Computed values

compound & symmetry & system & functional & remark & result & measured \\
\hline
Ti$_{3}$Pt$_{2}$NiGe$_{3}$ & P3m1 & - & PBEsol & - & atomic volume 16 A^3/atom & - \\
Cs$_{2}$Ba$_{3}$Cu$_{2}$Sb$_{2}$S$_{10}$ & P-1 & point defect $\mathrm{Br_{S}}$ (site 1 of 5), 1 in 20 & r2SCAN+D3(BJ) & doubtful: it includes the strain energy of another functional's geometry & substitution energy E$_{sub}$ 0.2 eV & - \\
Pd$_{2}$Au$_{3}$Sn$_{2}$(100) surface & C2/m & 4.6 Å film & r2SCAN+SOC & - & computed VBM–CBM gap 0.0 eV & - \\
CuTa$_{2}$O$_{6}$ & P-1 & point defect $\mathrm{Hf_{Ta}}$, 1 in 8 & PBEsol & not the ground state & total spin moment per cell 3 μB; maximum spin magnetic moment on a single atom 0.528 μB & - \\
ScTiCu$_{4}$Ga$_{2}$ & P4/mmm & - & PBEsol & - & a-axis lattice constant 4.426 Å; c lattice constant 5.836 Å; ρ$_{calc}$ 7.066 g/cm³; average nearest-neighbour interatomic distance 2.638 Å; mean nearest-neighbour (NN) distance of gallium for a coordination number of 14 2.812 Å & - \\
Ga4Te3S & P-3m1 & Cd substituting for Ga (site 2 of 4), 1 in 24 & r2SCAN+D3(BJ) & - & substitution energy E$_{sub}$ 1.0 eV & - \\
SnSSe & - & 2D sheet & HSE06 & - & a-axis lattice constant 6.478 Å; lattice parameter b 7.485 Å; thickness t measured between outermost atomic centres 3.164 Å & - \\
WIrRh(010) surface & P2$_{1}$/m & 4.3 Å film & r2SCAN+SOC & - & work function Φ 5.0 eV & - \\
ordered InSe$_{0.5}$S$_{0.5}$ & Pmn2$_{1}$ & 2D sheet, 1 layer & MACE-MPA-0+D3(BJ) (machine-learned potential) & - & formation energy from the elements -0.5 eV per atom & - \\
stannite Cu$_{2}$ZnSiTe$_{4}$ & - & point defect $\mathrm{Mo_{Si}}$, 1 in 5 & TASK & - & total spin moment per cell 2 μB; maximum spin magnetic moment on a single atom 2.087 μB & - \\
TiPt$_{2}$S$_{5}$Se & P3m1 & point defect $\mathrm{Sb_{Se}}$, 1 in 4 & LDA & doubtful: it includes the strain energy of another functional's geometry & substitution energy E$_{sub}$ 1.3 eV & - \\
Y2PtNiC & P4/mmm & neutral C vacancy, 30-atom cell, from the pure elements & MACE-MPA-0 (machine-learned potential) & - & formation enthalpy 0.6 eV & - \\
SnCSi$_{6}$ & I2$_{1}$2$_{1}$2$_{1}$ & - & PET-MAD-S 1.6 (machine-learned potential) & - & atomic volume 18 A^3/atom & - \\
scheelite-type CaMoO$_{4}$ & - & point defect $\mathrm{Cr_{Ca}}$, 1 in 4 & GW (G0W0 from HSE06) & - & computed max. energy gap near E$_{F}$ 3.604 eV; computed ε(lowest unoccupied) − ε(highest occupied) 3.604 eV & undoped CaMoO4 (tetragonal scheelite, I41/a): band gap = 4.5 eV (single crystal, optical absorption) \\
ordered Mg$_{0.5}$Cd$_{0.25}$Zn$_{0.25}$O(100) surface & I-42m & 9.4 Å film & vdW-DF2 & - & VBM depth below vacuum 6.6 eV & - \\
α-Ta2C & P-3m1 & Ga substituting for Ta, 1 in 18 & r2SCAN & - & a-axis lattice constant 3.105 Å; c lattice constant 4.945 Å; mean dopant–neighbour distance over the 3 closest atoms 2.414 Å; change in cell volume per atom -0.241 % & - \\